First-principles data

Crystal, Symmetry, System, experiment, Theory, Remark, Result
trigonal VMo3N4, "P-3m1, no. 164", -, -, MACE-MPA-0 (machine-learned potential), -, ΔHf -0.57 eV atom⁻¹
cubic VRh, "Pm-3m, no. 221", -, -, AM05, -, electronic DOS in a window of about ±0.2 eV centered on the Fermi energy 1.595 states/eV per atom; average vF 2.940 10⁵ m/s; spin polarization P close to the Fermi level 45.97 %; largest atomic spin magnetic moment 1.072 Bohr magnetons
θ-alumina, -, -, Al2O3 (alumina): thermal conductivity = 35 W/(m K), r2SCAN meta-GGA, -, lowest zone-center optical phonon frequency (negative if imaginary) 201.2 cm^-1; average κL at room temperature 39.55 W/m·K; mean κ_lat of the monoisotopic crystal at room temperature 39.62 W/m·K
NbTiZnIn, P4mm, -, -, GGA-PBEsol, -, resistivity ρ at 300 K 17.5 uOhm cm
tetragonal TiSnO4, "I-4m2, no. 119", -, -, evGW0@PBEsol, -, computed band gap 4.77 eV
orthorhombic Pt3Au6ZnHg2, "Cmm2, no. 35", (100)-plane biaxial strain: +1%, -, r²SCAN+SOC, -, computed band gap 0.00 eV
tetragonal FeMn4, "I4/m, no. 87", using the FeNi4 cell parameters, -, r2SCAN meta-GGA, doubtful; without LO-TO splitting, highest-frequency Γ mode without LO–TO splitting 497 cm^-1
rhombohedral Ag2InSnSb2, "R3m, no. 160", uniaxial strain ∥ [0001]: -0.75%, -, r2SCAN meta-GGA, -, lattice parameter a 4.982 Å; cell length c 21.50 Å; density 7.469 g/cm^3; average nearest-neighbor distance 2.844 Å; minimum first-shell distance around Ag 2.829 Å; largest Ag–ligand distance in the first coordination shell 2.999 Å
tetragonal BaAgSiGe2, "I4mm, no. 107", -, -, PET-OMat-S (machine-learned potential), -, bulk modulus B0 57 GPa
tetragonal Sr2TeH2, "I4/mmm, no. 139", -, -, GGA-PBEsol, -, ΔHf -1.05 eV atom⁻¹
tetragonal HfTi3Zn2, "P4mm, no. 99", -, -, PET-OMat-S (machine-learned potential), -, C44 90.41 GPa; VRH Poisson's ratio 0.296; polycrystalline longitudinal elastic wave velocity vl 4.817 km s⁻¹; shear sound speed (polycrystalline) 2.594 km s⁻¹; Debye temperature from elastic wave velocities 334.1 K
SnPbSi, P3m1, -, -, GGA-PBEsol, -, bulk modulus B0 44 GPa
orthorhombic Li3Cl2At, "Imm2, no. 44", (001)-plane biaxial strain: +2.4%, -, r2SCAN meta-GGA, -, static dielectric constant ε0 5.7
monoclinic BaAu2Sn2, "P21/m, no. 11", -, "BaAu2Sn2 (P4/nmm): volume = 25.76 Å³/atom (273 K, diffraction)", PET-OMat-S (machine-learned potential), -, cell volume per atom 27.2 Å3/atom
In3BN2P2, P-4m2, +0.75% biaxial strain in the (001) plane, -, GGA-PBEsol, -, lowest zone-center optical phonon frequency (negative if imaginary) 67.42 cm^-1
triclinic Ti2Sn2TeS3Se4, "P1, no. 1", -, -, r²SCANh, -, computed band gap 1.26 eV
Ti4MgCd, Cmmm, -, -, PET-MAD-S 1.6 (machine-learned potential), -, highest zone-center phonon frequency of the computed cell 283.6 cm^-1; alloy formation enthalpy from the I4/mmm parent compounds Ti2Mg and Ti2Cd -33.57 meV atom⁻¹
hexagonal magnesium bromide, "P63mc, no. 186", -, -, PET-OMAD-S+D3(BJ) (machine-learned potential), -, average κL at room temperature 4.601 W/m·K; lattice thermal conductivity perpendicular to the c axis at room temperature 6.401 W/m·K; lattice thermal conductivity parallel to c (300 K) 0.999 W/m·K; mean κ_lat of the monoisotopic crystal at room temperature 4.668 W/m·K
monoclinic PbCdBr2I2, "C2/m, no. 12", applied [010]–[001] shear of +3.38%, -, HSE06+D3, -, computed minimum direct band gap 3.738 eV; energy relative to the unstrained structure 1.466 meV atom⁻¹; shearing stress 0.373 GPa
ScInSe2, P63/mmc, +2% biaxial strain in the (0001) plane, -, B1WC, -, computed band gap 0.69 eV
tetragonal MnPd, "P4/mmm, no. 123", -, -, PBEsol+DMFT, -, largest paramagnetic-state d-shell local moment at long times 3.844 Bohr magnetons; largest equal-time local magnetic moment of any d shell 3.945 Bohr magnetons
Cd5STeSe3, P1, -, -, BEEF-vdW, -, harmonic average of the effective mass of holes over crystal directions 0.190 m_0; alloy formation enthalpy from the I-4 parent compounds Cd5STe4 and Cd5SSe4 4.265 meV atom⁻¹
rhombohedral MnGe4SSe4, "R3m, no. 160", -, -, GGA-PBEsol, not the ground state, cell volume per atom 20.6 Å3/atom
Cd2SnSiN4, I-4, on the lattice of Zn2SnSiN4, -, r2SCAN meta-GGA, -, computed band gap 1.37 eV
triclinic Al2Ge4O11, "P-1, no. 2", using the Al2Si4O11 cell parameters, -, r²SCAN+D3(BJ), without LO-TO splitting, highest-frequency Γ mode without LO–TO splitting 1114 cm^-1
tetragonal MgHg2Zn2Se5, "I-4m2, no. 119", -, -, DFT-LDA, -, harmonic average of the effective mass of holes over crystal directions 0.090 m_0
monoclinic zirconium trisulfide, "P21/m, no. 11", (001)-plane biaxial strain: -2.4%, "unstrained ZrS3 (ZrSe3 type, P21/m): smallest direct gap = 2.57 eV (single crystal, E perpendicular to b, optical absorption)", B1WC, -, computed minimum direct band gap 1.800 eV
rock-salt magnesium selenide, -, -, "a = 5.451 Å (NaCl type), density = 4.21 g/cm³ (rock salt)", GGA-PBEsol, -, lattice parameter a 5.447 Å; density 4.244 g/cm^3; average nearest-neighbor distance 2.724 Å; mean bond length at the Se site for 6-fold coordination 2.724 Å
monoclinic Ca2La4CoNi3, "Cm, no. 8", -, -, DFT-LDA, doubtful: it includes the strain energy of another functional's geometry, ΔHf -0.17 eV atom⁻¹
LiCuSc2Se4, I-42m, -, -, vdW-DF2, -, cell volume per atom 27.2 Å3/atom
InGaB2N4, Amm2, +2.4% uniaxial strain along [010], -, r2SCAN meta-GGA, -, lattice parameter a 2.869 Å; cell length b 5.950 Å; cell length c 8.809 Å; density 5.789 g/cm^3; average nearest-neighbor distance 1.734 Å; minimum first-shell distance around B 1.583 Å
NbPdCu4, F-43m, -, -, r2SCAN meta-GGA, -, ΔHf -0.10 eV atom⁻¹